First-principles data

compound & space group & system & functional & remark & average volume per atom [Å³/atom] & lab value \\
\hline
YScIn2N4 & Pm & under biaxial strain of +3% in the (001) plane & r2SCAN meta-GGA & - & 13.4 & - \\
Al7PAs6 & R3m & [0001] axis strained uniaxially by +2.4% & DFT (PBE) & - & 23.4 & - \\
ordered Sc0.5Ga0.5N & P4/mmm & under biaxial strain of -0.5% in the (100) plane & PET-OMAD-S (machine-learned potential) & - & 10.4 & - \\
ordered Ge0.2Sn0.8C & R3m & - & PET-OMAD-S (machine-learned potential) & - & 15.5 & - \\
NiAs-type manganese selenide & P63/mmc & under biaxial strain of +3% in the (0001) plane & PBE+U & - & 22.0 & unstrained MnSe (P63mc): volume = 24.70 Å³/atom (diffraction) \\
monoclinic barium bismuthate & C2/m & - & vdW-DF2 & - & 18.6 & volume = 16.35 Å³/atom (diffraction) \\
HNiO2 & C2/m & - & PET-OMat-S (machine-learned potential) & doubtful: this method may have relaxed the cell to another structure than the given one & 8.4 & - \\
MoPtS4 & P-6m2 & - & PBE+D3(BJ) & - & 17.9 & - \\
Al2CS & R3m & [11-20] axis strained uniaxially by +1% & PET-OMAD-S (machine-learned potential) & - & 15.4 & - \\
Sn4CuAu3 & P-3m1 & under biaxial strain of +1% in the (0001) plane & DFT (PBE) & - & 22.9 & - \\
Co2Ir2NiCu3 & P1 & - & DFT (PBE) & - & 12.4 & - \\
monteponite (cadmium oxide) & - & - & PET-OMat-S (machine-learned potential) & - & 13.7 & volume = 12.94 Å³/atom (diffraction) \\
AuCuSn2 & R3 & under biaxial strain of +2% in the (0001) plane & r2SCAN meta-GGA & - & 21.5 & - \\
NaCl-type hafnium carbide & - & [001] axis strained uniaxially by +1% & DFT (PBE) & - & 12.6 & - \\
Zr2Al & I4/mcm & under biaxial strain of -0.5% in the (001) plane & SevenNet-l3i5 (machine-learned potential) & - & 21.0 & - \\
AlB3N2P2 & R3m & under 3 GPa & GFN1-xTB (tight binding) & - & 10.3 & - \\